Calculated properties

## MgV2O5 [Cmcm], -1.2% uniaxial strain along [001]
r²SCAN results
CBM effective mass: 2.77 m0

## brannerite-type ZnV2O6, -1% [001] uniaxial strain
vdW-DF-cx results
calculated minimum direct band gap: 2.268 eV
experimental value: unstrained ZnV2O6 (C2/m): smallest direct gap = 2.6 eV (powder, diffuse reflectance)

## Ti6C3N2 [No. 12], -3% biaxial strain parallel to (010)
r²SCAN results
maximum distance from C to its first-shell neighbors: 2.171 angstrom
lattice strain perpendicular to the (010) planes: 1.683 %

## strontium copper oxide SrCuO2 [No. 63], P = 5 GPa
PBEsol results
mean density of states in a window of roughly ±0.2 eV centred on E_F: 0.168 states/eV per atom